formula & space group & theory & r2SCAN Reuss-averaged bulk modulus at 300 K [GPa] & measured \\
\hline
Na$_{6}$MgCl$_{8}$ & Fm-3m & r²SCAN, Reuss's bound at 300 K & 20.8 & - \\
TbMgB$_{5}$O$_{10}$ & P2$_{1}$/c & r²SCAN, Reuss's bound at 300 K & 150.8 & - \\
NbCu$_{3}$ & Cmcm & r²SCAN, Reuss's bound at 300 K & 165.0 & - \\
ScIr$_{3}$Si$_{7}$ & R-3c & r²SCAN, Reuss's bound at 300 K & 189.0 & - \\
Lu$_{2}$ZrO$_{5}$ & Cmc2$_{1}$ & r²SCAN, Reuss's bound at 300 K & 153.4 & - \\
NaN3 & Pnnm & r²SCAN, Reuss's bound at 300 K & 22.6 & NaN3 (C2/m): bulk modulus 17.56 GPa (equation of state) \\
anatase HfO$_{2}$ & - & r²SCAN, Reuss's bound at 300 K & 189.9 & HfO2 (PbCl2 type, Pnma): bulk modulus 340 GPa \\
Y$_{3}$RuO$_{6}$ & R-3 & r²SCAN, Reuss's bound at 300 K & 159.4 & - \\
Cr2ZrVO6 & R3 & r²SCAN, Reuss's bound at 300 K & 200.7 & - \\
MgHf(BO3)2 & R-3 & r²SCAN, Reuss's bound at 300 K & 139.5 & - \\
NbCo & Pm-3m & r²SCAN, Reuss's bound at 300 K & 191.9 & - \\
Ta$_{3}$V$_{2}$WC & Fd-3m & r²SCAN, Reuss's bound at 300 K & 242.6 & - \\
AgZn$_{3}$ & Pnma & r²SCAN, Reuss's bound at 300 K & 88.1 & - \\
Ba2In2O4(O2) & Amm2 & r²SCAN, Reuss's bound at 300 K & 99.6 & - \\
Nd$_{2}$CoGe$_{2}$ & C2/m & r²SCAN, Reuss's bound at 300 K & 66.1 & - \\
PdHg & P63/mmc & r²SCAN, Reuss's bound at 300 K & 85.2 & - \\
ZrSn$_{3}$O$_{8}$ & Immm & r²SCAN, Reuss's bound at 300 K & 198.3 & - \\
MnNiAl2 & I4/mmm & r²SCAN, Reuss's bound at 300 K & 114.1 & - \\
Hf$_{2}$Ir$_{5}$Be$_{2}$Al & P4/mbm & r²SCAN, Reuss's bound at 300 K & 236.7 & - \\
TlRaO$_{3}$ & I4/mcm & r²SCAN, Reuss's bound at 300 K & 79.4 & - \\
LaNiAsO$_{6}$ & P-6c2 & r²SCAN, Reuss's bound at 300 K & 160.1 & - \\
Sc$_{4}$SnS$_{8}$ & C2/m & r²SCAN, Reuss's bound at 300 K & 48.4 & - \\
Zn$_{2}$PdO$_{3}$ & P-4m2 & r²SCAN, Reuss's bound at 300 K & 152.4 & - \\
Lu3Au3Sb4 & I-43d & r²SCAN, Reuss's bound at 300 K & 85.5 & - \\